DFT results

We ran RPBE on the Co-Cu-Al compound CoCuAl2 in P4/mmm, tetragonal and found that its magnetic moment is 0.12 μB per atom.
When GaSe in P-6m2 is calculated with r²SCAN+D3(BJ), the calculated band gap is 1.45 eV. In experiments on it, the band gap is 2.03 eV (300 K, quoted from Bube 1960).
We ran HSE03 on Mg2Pb3Se5 in I4/mmm (-1.6% uniaxial strain along [100]) and found that its calculated band gap is 0.81 eV.
When AlB2-type TaB2 in P6/mmm, hexagonal is calculated with PBE, the resistivity times mean free path, ρλ (in the basal plane) is 5.881 10⁻¹⁶ Ω m² and the resistivity times mean free path, ρλ (along c) is 5.695 10⁻¹⁶ Ω m².
We ran PBEsol on cubic Li3Bi in Fm-3m and found that its Poisson's ratio (Hill average) is 0.190.
When the yttrium scandium indium nitride YSc2InN4 in P4mm, tetragonal (under 5 GPa pressure) is calculated with MACE-MPA-0 (machine-learned potential), the volume is 12.5 Å³ per atom.
We ran PBEsol+D3 on Cu6InBi in Pmm2 (+3% biaxial strain in the (001) plane) and found that its calculated band gap is 0.00 eV.
We ran PBEsol on the cadmium zinc oxide CdZnO2 in P4/nmm, tetragonal and found that its calculated band gap is 0.00 eV.
When Al3GaSb4 in P-43m (-2% biaxial strain in the (001) plane) is calculated with PBE, the energy relative to the unstrained cell is 6.322 meV/atom and the mean in-plane stress, positive in tension is -1.710 GPa.
We ran MS2 on the zirconium titanium oxide ZrTi3O8 in P-4m2, tetragonal (uniaxial strain ε = -1.5% along [110]) and found that its calculated band gap is 2.51 eV.
When SnSiGe2 in P3m1, trigonal is calculated with MACE-MPA-0 (machine-learned potential), the volume is 25.3 Å³ per atom.
When HgClI in P-4m2, tetragonal (sheared by +1.5% between the [100] and [001] axes) is calculated with PBE+D3(BJ), the energy relative to the unstrained cell is 0.046 meV/atom and the shear stress is 0.028 GPa.
When Ba2HfReO6 in P4/mmm (+1.12% shear strain between [110] and [001]) is calculated with PW91, the calculated band gap is 0.00 eV.
When rock-salt AlN (under 3 GPa pressure) is calculated with PBE, the density is 4.084 g/cm³, the mean distance to the nearest neighbour is 2.027 Å and the shortest distance from Al to another atom is 2.027 Å. In the lab, AlN (P63mc) at ambient pressure shows a density of 3.3 g/cm³ (ceramic, AlN > 97%).
We ran PBEsol on the gallium aluminum oxide Ga3AlO6 in Cm, monoclinic (sheared by +3% between the [100] and [010] axes) and found that its electron effective mass is 0.26 electron masses.
When Sc5AlN6 in P31m (on the lattice of In5AlN6) is calculated with PBEsol, the mean distance to the nearest neighbour is 2.062 Å and the mean distance from the Sc site to its 4 nearest neighbours is 2.143 Å.